{"formula": "F3GaRb", "sg": "P-1", "xc": "WC", "calculated minimum direct band gap [eV]": 5.173}
{"formula": "Pb5SnTe6", "sg": "C2/m", "xc": "HSE06 hybrid DFT", "calculated minimum direct band gap [eV]": 0.933, "hole conductivity effective mass (directional harmonic mean) [m_0]": 0.124}
{"formula": "Rb2YScS4", "sg": "P-3m1", "case": "(11-20) surface, 5.9 Å film", "xc": "HSE06 hybrid DFT", "calculated minimum direct band gap [eV]": 2.673}
{"formula": "CdSe3TeZn3", "sg": "P3m1", "xc": "HSE06 hybrid DFT", "calculated minimum direct band gap [eV]": 0.721, "hole conductivity effective mass (directional harmonic mean) [m_0]": 0.324}
{"formula": "Se8Sn3Te", "sg": "R-3m", "case": "atomically thin sheet, N = 2 layers", "xc": "HSE06+D3(BJ)", "calculated minimum direct band gap [eV]": 1.457}
{"formula": "CaClSTl", "sg": "R3m", "xc": "HSE06 hybrid DFT", "calculated minimum direct band gap [eV]": 3.845, "hole conductivity effective mass (directional harmonic mean) [m_0]": 0.686}
{"formula": "KAuS3", "sg": "C2/c", "case": "(001) surface, 6.9 Å film", "xc": "HISS", "calculated minimum direct band gap [eV]": 3.723}
{"formula": "AlInO3 (100) surface", "sg": "Pnma", "case": "10.5 Å slab", "xc": "WC", "calculated minimum direct band gap [eV]": 1.845}
{"formula": "Sc4C2SbTe", "sg": "P-6m2", "case": "(11-20) surface, 6.9 Å film", "xc": "TM", "calculated minimum direct band gap [eV]": 0.709}
{"formula": "double perovskite CaF6He2Zr (110) surface", "case": "12.1 Å slab", "xc": "HSE06 hybrid DFT", "calculated minimum direct band gap [eV]": 7.981}
{"formula": "BaAl2Te4", "sg": "P4/nbm", "case": "(101) surface, 13.1 Å film", "xc": "HSE06 hybrid DFT", "calculated minimum direct band gap [eV]": 2.469}
{"formula": "Be2MgS3 (010) surface", "sg": "Cc", "case": "16.4 Å slab", "xc": "DFT (PBEsol)", "calculated minimum direct band gap [eV]": 3.106}
{"formula": "Ga2GeMgN4 (100) surface", "sg": "I-42m", "case": "6.9 Å slab", "xc": "r2SCAN meta-GGA", "remark": "doubtful: the gap is so narrow that the bands may be crossed or inverted", "calculated minimum direct band gap [eV]": 0.254}
{"formula": "Ga2Te5", "sg": "C2/m", "experimental value": "Ga2Te5 (I4/m): smallest direct gap = 1.36 eV (film, optical absorption corrected for scattering)", "xc": "DFT-LDA", "calculated minimum direct band gap [eV]": 0.736}
{"formula": "FeAs4", "sg": "C2/m", "xc": "HSE06 hybrid DFT", "calculated minimum direct band gap [eV]": 0.837}
{"formula": "Pb4Se2SnTe3 (010) surface", "sg": "Cm", "case": "8.9 Å slab", "xc": "HSE06 hybrid DFT", "calculated minimum direct band gap [eV]": 1.462}